Calculated properties

USbTe (P4/nmm, no. 129) by DFT (PBEsol) => length of lattice vector a 4.247 Å, lattice constant c 8.825 Å, calculated density 10.17 g/cm3, mean distance to the closest neighbouring atom 3.074 Å, minimum atomic pair distance r_min 3.003 Å [experiment: a = 4.321, c = 9.063 Å (ZrSiS type)]
SrPt3Ga2 (P6/mmm, no. 191) by DFT (r2SCAN) => length of lattice vector a 5.667 Å, lattice constant c 3.962 Å
MgTi2Ir2, (101)-oriented film, approximately 11 Å thick, indexed in the unit cell of the ordered structure by DFT (PBEsol) => length of lattice vector a 7.424 Å, unit-cell edge length b 7.977 Å, mean distance to the closest neighbouring atom 2.567 Å, vertical distance between the top and bottom atoms 9.979 Å
As2O3, freestanding sheet by hybrid DFT (HSE06) => length of lattice vector a 4.656 Å, unit-cell edge length b 8.302 Å, vertical distance between the top and bottom atoms 2.093 Å
YRhPtSi2 (Cmme, no. 67), Lu_Y center, 1 of 6 replaced by DFT (r2SCAN) => length of lattice vector a 5.795 Å, unit-cell edge length b 5.796 Å, lattice constant c 9.923 Å, ⟨dNN⟩ (dopant site, 16-fold coordination) 3.170 Å, relative change in mean atomic volume -0.386 %
SiO2 (Ibam, no. 72), Se_Si center (site 1 of 2), 1 of 12 replaced by hybrid DFT (HSE06) => length of lattice vector a 5.123 Å, unit-cell edge length b 11.16 Å, lattice constant c 8.650 Å, ⟨dNN⟩ (dopant site, 4-fold coordination) 1.824 Å, relative change in mean atomic volume 0.955 %
SnGeSe3 (P-31m, no. 162), Bi_Sn center, 1 of 6 replaced by r2SCAN+rVV10 => length of lattice vector a 6.707 Å, lattice constant c 6.827 Å, ⟨dNN⟩ (dopant site, 6-fold coordination) 2.965 Å, relative change in mean atomic volume 2.167 %
Mn2CoO6 (C2/m) by r2SCAN+rVV10 (remark: not the ground state) => length of lattice vector a 11.98 Å, unit-cell edge length b 2.840 Å, lattice constant c 5.497 Å, calculated density 4.788 g/cm3, mean distance to the closest neighbouring atom 1.878 Å, lattice parameter β (conventional cell) 100.9 deg
Cs3Bi2Cl9 (P321, no. 150) by DFT (PBEsol) => length of lattice vector a 7.615 Å, lattice constant c 9.414 Å, calculated density 3.989 g/cm3, mean distance to the closest neighbouring atom 2.868 Å, minimum atomic pair distance r_min 2.583 Å [experiment: Cs3Bi2Cl9 (Pnma): density 3.848 g/cm³ (298 K)]
nine-layer rhombohedral BaRuO3, Nb_Ru center (site 1 of 2), 1 of 6 replaced by DFT (r2SCAN) => length of lattice vector a 5.802 Å, lattice constant c 21.47 Å, ⟨dNN⟩ (dopant site, 6-fold coordination) 2.011 Å, relative change in mean atomic volume 1.391 %
ZrTi2V3C6 (C2/m, no. 12) by DFT (r2SCAN) => length of lattice vector a 15.79 Å, unit-cell edge length b 3.041 Å, lattice constant c 5.279 Å
Cr4ZnC2P (P-6m2, no. 187) by DFT (r2SCAN) => length of lattice vector a 2.891 Å, lattice constant c 11.74 Å
L21 TaCo2Al, W_Al center, 1 of 8 replaced by DFT (r2SCAN) => length of lattice vector a 5.946 Å, ⟨dNN⟩ (dopant site, 8-fold coordination) 2.581 Å, relative change in mean atomic volume 1.281 %
NiCu2O4 (Fddd, no. 70), Pd_Ni center, 1 of 4 replaced by DFT (r2SCAN) => length of lattice vector a 7.770 Å, unit-cell edge length b 7.821 Å, lattice constant c 9.986 Å, ⟨dNN⟩ (dopant site, 4-fold coordination) 2.025 Å, relative change in mean atomic volume 2.421 %
Ca2AgIn (Fm-3m, no. 225), Pt_Ag center, 1 of 8 replaced by DFT (r2SCAN) => length of lattice vector a 7.505 Å, ⟨dNN⟩ (dopant site, 8-fold coordination) 3.141 Å, relative change in mean atomic volume -1.317 %
SrZnC2O6 (R-3, no. 148), S_O center, dopant: S, 2.38% by hybrid DFT (HSE06) => length of lattice vector a 4.944 Å, lattice constant c 16.92 Å, mean distance between the dopant and the closest atom 1.734 Å, relative change in mean atomic volume 1.651 %
Cu3As2O8 (P-1, no. 2) by DFT (r2SCAN) (remark: not the ground state) => length of lattice vector a 5.042 Å, unit-cell edge length b 5.482 Å, lattice constant c 6.348 Å
ZnIn2GeN4 (I-42m) by DFT (r2SCAN) => length of lattice vector a 4.774 Å, lattice constant c 9.396 Å, calculated density 6.571 g/cm3, mean distance to the closest neighbouring atom 1.970 Å, minimum atomic pair distance r_min 1.878 Å
V3PdCu (I4mm, no. 107) by DFT (r2SCAN) => length of lattice vector a 3.017 Å, lattice constant c 14.48 Å, calculated density 8.133 g/cm3, mean distance to the closest neighbouring atom 2.563 Å, minimum atomic pair distance r_min 2.539 Å
GeS (Amm2, no. 38) by r2SCAN+rVV10 => length of lattice vector a 3.582 Å, unit-cell edge length b 8.841 Å, lattice constant c 8.109 Å
NpCu2Ge2 (I4/mmm, no. 139) by DFT (PBEsol) => length of lattice vector a 3.997 Å, lattice constant c 10.21 Å
C3N (Cmmm, no. 65), S_N center, dopant: S, 6.25% by r2SCAN+D3(BJ) => length of lattice vector a 4.252 Å, unit-cell edge length b 7.363 Å, lattice constant c 6.371 Å, mean distance between the dopant and the closest atom 1.493 Å, relative change in mean atomic volume -0.461 %
La2NiTiO6 (R-3, no. 148) by DFT (r2SCAN) (remark: not the ground state) => length of lattice vector a 5.585 Å, lattice constant c 13.36 Å
V5MoFe2 (I4/mmm, no. 139), Co_Fe center, dopant: Co, 25% by DFT (r2SCAN) (remark: doubtful) => length of lattice vector a 5.901 Å, lattice constant c 5.977 Å, relative change in mean atomic volume 3.536 %
Zr7C3N4 (Cm), P substituting for N (site 2 of 4), 1 in 12 by DFT (r2SCAN) => length of lattice vector a 5.730 Å, unit-cell edge length b 3.309 Å, lattice constant c 19.02 Å, ⟨dNN⟩ (dopant site, 6-fold coordination) 2.487 Å, relative change in mean atomic volume 2.449 %
TiVC (I41md, no. 109) by DFT (r2SCAN) => length of lattice vector a 6.116 Å, lattice constant c 7.673 Å, calculated density 5.130 g/cm3, mean distance to the closest neighbouring atom 2.015 Å, minimum atomic pair distance r_min 1.979 Å
TiBi (P213, no. 198) by DFT (r2SCAN) => length of lattice vector a 5.566 Å, calculated density 9.896 g/cm3, mean distance to the closest neighbouring atom 2.875 Å, avg. distance from Bi to its 13 NNs 3.198 Å
LaRu4B4 (P42/n, no. 86) by DFT (r2SCAN) => length of lattice vector a 7.562 Å, lattice constant c 3.990 Å [experiment: a = 7.541, c = 4.012 Å (diffraction)]
Mn2Fe2PdNi3 (P4/mmm, no. 123) by DFT (PBEsol) => length of lattice vector a 2.635 Å, lattice constant c 13.67 Å, calculated density 8.816 g/cm3, mean distance to the closest neighbouring atom 2.504 Å, minimum atomic pair distance r_min 2.478 Å
ZrNiSi (Imm2, no. 44) by DFT (r2SCAN) => length of lattice vector a 3.932 Å, unit-cell edge length b 6.651 Å, lattice constant c 6.873 Å
Hf2Ta3V2C7 (R3m, no. 160), P_C center (site 3 of 7), dopant: P, 14.3% by DFT (r2SCAN) => length of lattice vector a 3.168 Å, lattice constant c 55.84 Å, ⟨dNN⟩ (dopant site, 6-fold coordination) 2.536 Å, relative change in mean atomic volume 6.309 %
Sc3Cu4Si4 (C2/m), Ge substituting for Si (3-fold site), 1 in 12 by DFT (r2SCAN) => length of lattice vector a 7.516 Å, unit-cell edge length b 13.05 Å, lattice constant c 3.944 Å, ⟨dNN⟩ (dopant site, 3-fold coordination) 2.433 Å, relative change in mean atomic volume 0.395 %